Simulation summary

compound & symmetry & system & experiment & functional & remark & result \\
\hline
Cu$_{2}$TeI$_{5}$Br & P1 & - & - & PET-OMat-S+D3(BJ) (machine-learned potential) & - & G$_{H}$ 8.44 GPa; Young's modulus E in the Hill approximation 21.97 GPa; maximum phonon frequency at Γ (simulation cell) 198.5 cm^-1; formation energy referenced to the R-3 phases of Cu$_{2}$TeBr$_{6}$ and Cu$_{2}$TeI$_{6}$ 1.691 meV per atom; Hill-averaged Poisson ratio 0.301 \\
Ni$_{2}$Cu$_{2}$Al & I4/mmm & biaxially strained by +1% in the (001) plane & - & EAM (force field) & - & strain energy 0.369 meV per atom; average in-plane stress (tensile positive) 0.485 GPa \\
Mg$_{2}$AlIn$_{3}$O$_{8}$ & R-3m & in the unit cell of Mg$_{2}$AlGa$_{3}$O$_{8}$ & - & r2SCAN & without LO-TO splitting & highest Γ-point phonon frequency 797 cm^-1 \\
Ag$_{4}$SiGeO$_{6}$ & Cm & - & - & r2SCAN & - & density 6.335 g/cc; mean distance to the closest neighbouring atom 1.870 Å; lattice constant a 6.480 Å; b 9.682 Å; unit-cell edge length c 5.874 Å; β (conventional cell) 116.7 degrees \\
ordered In$_{0.25}$Ga$_{0.75}$As & I-42m & at p = 3 GPa & In0.25Ga0.75As (alloy, F-43m): band gap 1.18 eV (film, strained on GaAs, optical measurement) & PBEsol & - & calculated direct gap E$_{g}$,dir 0.406 eV \\
LuScTa$_{2}$O$_{8}$ & I-4m2 & - & - & r2SCAN & - & cell volume per atom 14 Å^3/atom \\
Ag$_{3}$In$_{2}$GaO$_{6}$ & C2/m & - & - & LDA & - & ΔE$_{f}$ -1.4 eV atom⁻¹ \\
orthorhombic InGaAl3As5 & Imm2, No. 44 & - & - & PET-MAD-S 1.6 (machine-learned potential) & without LO-TO splitting & highest Γ-point phonon frequency 389 cm^-1 \\
D022-MgAl$_{3}$ & - & - & - & OFR2 & - & cell volume per atom 17 Å^3/atom \\
MgCd$_{5}$Zn$_{4}$Sn$_{2}$ & I4/mmm & - & - & PET-OMAD-S (machine-learned potential) & - & G$_{H}$ 13.15 GPa; Young's modulus E in the Hill approximation 36.79 GPa; maximum phonon frequency at Γ (simulation cell) 217.5 cm^-1; Hill-averaged Poisson ratio 0.399; longitudinal wave speed c$_{L}$ in a polycrystal 3.199 km s⁻¹; transverse sound velocity v$_{t}$ of the polycrystalline aggregate 1.312 km s⁻¹ \\
BAl$_{4}$As$_{4}$Sb & I-4m2 & - & - & MS-PBEl & - & average electron effective mass 0.21 m0 \\
Li$_{2}$HgSiSe$_{3}$Te & Cm & - & - & r2SCAN & - & ΔE$_{f}$ -0.8 eV atom⁻¹ \\
PtNi2 & Cmcm & - & - & PET-OMat-S (machine-learned potential) & - & softest optical mode frequency at q = 0 (negative if unstable) 102.5 cm^-1 \\
Ir$_{2}$Ni & Immm & - & - & r2SCAN & - & softest optical mode frequency at q = 0 (negative if unstable) 149.3 cm^-1; λ$_{e}$-ph 0.371; electronic MFP λ$_{e}$ (T = 300 K) 5.952 nm \\
MgZrIrMn & F-43m & - & - & rMGGAC & - & net magnetic moment μ 1.0 Bohr magnetons per atom \\
SrMgTl2Cl6 & R-3 & - & - & r2SCAN+rVV10+SOC & doubtful & average electron effective mass 0.94 m0 \\
hexagonal perovskite CsVCl$_{3}$ & - & - & ordered moment 1.97 μB (for V, neutron diffraction) & HSE06 & not the ground state & maximum site-projected spin moment 2.643 μ_B \\
davemaoite (CaSiO$_{3}$) & Pm-3m & +2% [001] uniaxial strain, lateral dimensions fixed & - & HSE06 & - & calculated direct gap E$_{g}$,dir 6.619 eV; strain energy 4.147 meV per atom; σ$_{uniaxial}$ (tensile > 0) 7.080 GPa \\
CsRbSrSe2O8 & R3m & - & - & r2SCAN & - & calculated direct gap E$_{g}$,dir 4.820 eV \\
LaBi$_{2}$ & Pnma & - & - & TASK & - & mean density of states in a window of roughly ±0.4 eV centred on E$_{F}$ 0.438 states/eV per atom \\
CdAgCu & I4mm & - & - & HSE06 & doubtful & mean magnitude of the group velocity on the Fermi surface 13.63 10⁵ m/s \\
Ga$_{3}$AlPAs$_{3}$ & Pmm2 & uniaxial strain ∥ [010]: +0.75% & - & LDA & - & cell volume per atom 22 Å^3/atom \\
ReCu$_{4}$In & F-43m & in the unit cell of MnCu$_{4}$In & - & r2SCAN & without LO-TO splitting & highest Γ-point phonon frequency 332 cm^-1 \\
Cd2SiO4 & Pbam & - & - & SevenNet-0 (machine-learned potential) & - & ΔE$_{f}$ -1.7 eV atom⁻¹ \\
CsKPdCl4 & Pmmm & - & - & BEEF-vdW & - & ΔE$_{f}$ -1.5 eV atom⁻¹ \\
TiV2C & Cmcm & - & - & r2SCAN & - & ΔE$_{f}$ -0.5 eV atom⁻¹ \\
Na$_{2}$GeBrCl$_{3}$ & Amm2 & - & - & RPA@r2SCAN & doubtful: the cell and its end members may not have kept one structure & formation energy referenced to the Cmmm phases of Na$_{2}$GeBr$_{4}$ and Na$_{2}$GeCl$_{4}$ -5.887 meV per atom \\
BaCaPCl & R3m & - & - & GLLB-SC & - & average electron effective mass 0.55 m0 \\
Ca$_{4}$Zn$_{4}$S$_{5}$Se$_{3}$ & P3m1 & - & - & r2SCAN & - & harmonic mean of the directional hole effective masses 0.587 m0 \\
ordered Al$_{0.6}$Ga$_{0.4}$As & R3m & - & - & r2SCAN & - & cell volume per atom 23 Å^3/atom \\
Rh$_{5}$Pd & P4/mmm & - & - & PBEsol & - & resistivity ρ at 300 K 7 μΩ·cm \\
Mo$_{2}$RhAl$_{9}$ & P312 & - & - & HSE06 & - & cell volume per atom 15 Å^3/atom \\